| Crystal | Symmetry | Case | measured | Functional | Remark | Result |
|---|---|---|---|---|---|---|
| Ba2TaTiO6 | Fm-3m | - | - | PBE | - | density of electronic states g(E) within roughly 0.2 eV on either side of the Fermi level 0.239 states/eV per atom; Hill shear modulus 98.63 GPa; VRH-averaged elastic modulus E 246.2 GPa; elastic tensor component C11 295.8 GPa; elastic tensor component C12 96.57 GPa; elastic tensor component C44 97.98 GPa |
| GaScB2N4 | P-42m, #111 | - | - | PET-OMat-S (machine-learned potential) | without LO-TO splitting | highest-frequency Γ mode without LO–TO splitting 860 cm^-1 |
| NiCrO4 | Cmcm | - | - | PBEsol | - | net spin moment 0.33 Bohr magnetons per atom |
| Al3P2As | P3m1, #156 | - | - | PBE | - | hole effective mass (harmonic mean over directions) 0.309 m₀; Hill shear modulus 44.57 GPa; VRH-averaged elastic modulus E 112.1 GPa; elastic tensor component C11 144.9 GPa; elastic tensor component C12 47.89 GPa |
| ordered In0.6Al0.4As | R3m, #160 | +2% (0001) biaxial strain | - | r2SCAN | - | ΔE vs. the undeformed cell 8.498 meV per atom; mean in-plane stress (negative in compression) 2.540 GPa |
| Mg2ZnO3 | P-3m1 | -1.5% uniaxial strain along [0001] | - | r2SCAN | - | calculated smallest direct gap 4.083 eV |
| Mg5STe4 | R3m | - | - | LDA | - | conduction-band effective mass 0.23 m₀ |
| ordered Ta0.5Nb0.5N | P3m1, #156 | - | - | PET-OMAD-S (machine-learned potential) | - | lowest zone-centre optic mode frequency (negative when imaginary) 73.06 cm^-1 |
| PbAu2 | Fd-3m, #227 | +3.6% (110) biaxial strain | - | PBEsol | - | ΔE vs. the undeformed cell 19.98 meV per atom; mean in-plane stress (negative in compression) 3.987 GPa |
| TaSbO5 | I4mm, #107 | - | - | optB88-vdW | - | calculated smallest direct gap 1.884 eV |
| Ni4SiGe | P-6m2 | - | - | rVV10 | doubtful: it includes the strain energy of another functional's geometry | heat of formation -0.28 eV atom⁻¹ |
| Co2LaAs2 | I4/mmm, #139 | fixed LaPd2As2 cell | - | PBEsol | - | density of electronic states g(E) within roughly 0.2 eV on either side of the Fermi level 0.684 states/eV per atom; DOS spin polarization near E_F -14.65 %; max. atomic spin moment m_s 0.979 μB |
| PtMoS3Se | Pm, #6 | - | - | LDA | doubtful: it includes the strain energy of another functional's geometry | heat of formation -0.35 eV atom⁻¹ |
| In5Ga3Te8 | C2 | +1.6% biaxial strain in the (100) plane | - | HSE06@PBE | - | calculated bandgap energy 0.51 eV |
| ZrHfSi2O8 | Cm, #8 | - | - | PBEsol | - | static dielectric constant κ 14.7 |
| NbRb3Te4 | I-42m, #121 | - | - | PBE | - | ρ 3.112 g/cm^3; ⟨d_NN⟩ 3.006 angstrom; a-axis length 7.866 angstrom; cell parameter along the c axis 14.83 angstrom; mean radius of the first coordination shell around the tellurium site 2.621 angstrom |
| wurtzite silicon carbide | - | +1% (0001) biaxial strain | unstrained SiC (P63mc): volume 10.34 Å³/atom (diffraction) | PBEsol | - | average volume per atom 10.5 Å³/atom |
| BST50 (BaSrTi2O6) | Cm, #8 | [100] axis strained uniaxially by +0.5% | - | PET-MAD-S 1.6 (machine-learned potential) | - | average volume per atom 12.5 Å³/atom |
| AlGaIn2Se6 | R3, #146 | - | - | PBE | - | average volume per atom 24.1 Å³/atom |
| Bi2Te2Se | R-3m | -4.5% biaxial strain in the (0001) plane | unstrained Bi2Te2Se (R-3m): band gap 0.3 eV | HSEsol | - | calculated bandgap energy 0.46 eV |
| Ti2HF | P-4m2, #115 | - | - | PBE | - | a-axis length 2.938 angstrom; cell parameter along the c axis 5.328 angstrom; ρ 4.178 g/cm^3; ⟨d_NN⟩ 1.908 angstrom |
| Si2N2O | Cmc21 | +2% uniaxial strain along [100] | - | BLYP+D3 | - | hole effective mass (harmonic mean over directions) 1.892 m₀ |
| Si9C | Imm2, #44 | [001]–[010] shear strain: +6.75% | - | PBEsol | - | density of electronic states g(E) within roughly 0.2 eV on either side of the Fermi level 0.056 states/eV per atom; ΔE vs. the undeformed cell 20.98 meV per atom; shear component of the stress tensor 5.588 GPa |
| Zn2MgO3 | I-4m2, #119 | +1% (100) biaxial strain | Zn2MgO3 (alloy, P63mc): band gap 3.99 eV (film, optical transmission) | PBEsol | - | calculated smallest direct gap 1.310 eV |